DFT results

Compound; Symmetry; Case; Method; Remark; Result; experimental value
calcite-type manganese carbonate; -; -; r2SCAN; -; atomic volume 10.2 Å^3/atom; volume = 10.32 Å³/atom (diffraction)
ZnGeP2; I-42d; on the lattice of CdGeP2; r²SCAN+rVV10; -; computed VBM–CBM gap 0.97 eV; unstrained ZnGeP2 (I-42d): band gap = 2.2 eV
B2 TiRu; Pm-3m; -1.6% biaxial strain in the (001) plane; r2SCAN; -; computed VBM–CBM gap 0.00 eV; unstrained TiRu (B2, Pm-3m): band gap = 0 eV (a metal, no gap)
ScPb₂BiO₆; Fm-3m; -; HSE06; -; computed VBM–CBM gap 3.24 eV; -
Zr₅Mn₅Si₆; P31m; -; MACE-MPA-0 (machine-learned potential); -; stiffness matrix element C44 59.67 GPa; -
K₂Hg₃Ge₂S₈; C2; -3% uniaxial strain along [100]; PBEsol; -; "a-axis lattice constant 9.328 Å; lattice constant b 8.555 Å; c lattice constant 9.704 Å; crystallographic density D_x 4.654 g/cc; mean NN distance 2.381 Å; shortest S nearest-neighbour distance 2.188 Å"; "K2Hg3Ge2S8 (C2): a = 9.595, b = 8.361, c = 9.664 Å (single crystal, 293 K, single-crystal X-ray diffraction, on the paper's own axes); unstrained K2Hg3Ge2S8 (α, orthorhombic, Aea2): density = 4.674 g/cm³ (from X-ray cell)"
Mn3Pd; Pmm2; -; PBE; -; "electronic density of states near the Fermi level (within about 0.2 eV) 1.249 states/eV per atom; average v_F 2.288 10⁵ m/s"; -
ordered Ge₁.₅Si₁.₅N₄; P-6; -; PET-OMat-S (machine-learned potential); -; atomic volume 11.6 Å^3/atom; -
CdHgZn2Te4; I-4; +1.5% uniaxial strain along [110]; PBEsol; -; "a-axis lattice constant 6.344 Å; c lattice constant 12.37 Å; crystallographic density D_x 6.365 g/cc; mean NN distance 2.678 Å; shortest Zn nearest-neighbour distance 2.633 Å; longest Zn–neighbour distance in the first coordination sphere 2.641 Å"; -
ordered Ge₀.₅Si₄.₅C; P3m1; +1.5% biaxial strain in the (0001) plane; PBE; -; "a-axis lattice constant 3.703 Å; c lattice constant 18.22 Å; crystallographic density D_x 2.681 g/cc; mean NN distance 2.176 Å; shortest Ge nearest-neighbour distance 2.346 Å; longest Ge–neighbour distance in the first coordination sphere 2.413 Å"; -
ZrSnS₄; -; two-dimensional crystal; LDA; -; VBM depth below vacuum 6.72 eV; -
ordered TaW₀.₅Mo₀.₅S₄; Cm; +2.4% biaxial strain in the (001) plane; rev-vdW-DF2; -; electronic density of states near the Fermi level (within about 0.4 eV) 0.393 states/eV per atom; -
ordered CdS₀.₅Se₀.₅; P3m1; -; PBE; -; atomic volume 28.3 Å^3/atom; -
MnRuCo₂Pt₂Ni₂; P4/mmm; -; PBE; -; magnetization M 1.12 μ_B/atom; -
Pt₂AuAg; Pmm2; -; PBEsol; -; "electronic density of states near the Fermi level (within about 0.2 eV) 0.468 states/eV per atom; average v_F 6.934 10⁵ m/s"; -
TaWSe4; P-6m2; -; LDA; doubtful: it includes the strain energy of another functional's geometry; formation energy -0.70 eV/atom; -
gallium(II) sulfide; P6₃/mmc; -; vdW-DF-cx; -; "electronic density of states near the Fermi level (within about 0.2 eV) 0.286 states/eV per atom; average v_F 8.298 10⁵ m/s; Hill shear modulus 43.26 GPa; Hill Young's modulus E_H 107.8 GPa; ΔE relative to R-3m 201.7 meV atom⁻¹"; -
TaNbO5; Pmc21; -4.5% uniaxial strain along [100], other dimensions held; PBEsol; -; "mean NN distance 1.912 Å; shortest O nearest-neighbour distance 1.882 Å; longest O–neighbour distance in the first coordination sphere 2.090 Å"; -
Co2PtNi; C2/m; -; MACE-MPA-0 (machine-learned potential); -; formation energy -0.03 eV/atom; -
Ca₂SrSnF₈; P4mm; -; PBE+D3(BJ); -; formation energy -3.32 eV/atom; -
Mg4ZnO5; I4/mmm; -; PBE; -; atomic volume 9.7 Å^3/atom; -
ordered YGa₀.₅In₀.₅N₂; I-4m2; -; PBE; -; atomic volume 13.3 Å^3/atom; -
ordered In₀.₅Al₀.₅P₀.₅As₀.₅; R3m; -1% biaxial strain in the (0001) plane; SevenNet-l3i5 (machine-learned potential); -; atomic volume 24.4 Å^3/atom; -
Sb₂Sr₂CdFe₂O₈; I4/mmm; -; optB88-vdW; -; largest single-site spin moment (m_max) 2.349 μ_B; -
Ti₂PdZn; P4/mmm; -3% biaxial strain in the (001) plane, other dimensions held; vdW-DF; -; "electronic density of states near the Fermi level (within about 0.2 eV) 1.083 states/eV per atom; average v_F 2.631 10⁵ m/s; E_strain 23.44 meV atom⁻¹; average in-plane normal stress (+ tensile, − compressive) -8.541 GPa"; -
w-aluminum nitride; -; -; r2SCAN; -; computed VBM–CBM gap 4.94 eV; band gap = 6.2 eV (wurtzite, 298 K)
Ni3Cu3Sn2; Pmm2; -1% biaxial strain in the (001) plane; PBE; -; longest Cu–neighbour distance in the first coordination sphere 2.945 Å; -
RuS2; Pa-3; on the lattice of RuSe2; r2SCAN; -; lowest zone-center optical phonon frequency (negative if imaginary) 116.7 cm⁻¹; -
ordered Sc₀.₆Ga₀.₄N; I4/mmm; -; PET-OMAD-S (machine-learned potential); -; atomic volume 10.6 Å^3/atom; -
calcite calcium carbonate; R-3c; -; PBE; -; average electron effective mass 1.81 m_e; -
Cr₃Ga; Pm-3n; -; MACE-MPA-0 (machine-learned potential); -; formation energy -0.04 eV/atom; formation enthalpy = -47.2 kJ/mol (powder, 298 K, direct synthesis calorimetry)
In₂BSb₃; P-3m1; -; PET-OMat-S (machine-learned potential); without LO-TO splitting; top zone-centre optical mode 310 cm⁻¹; -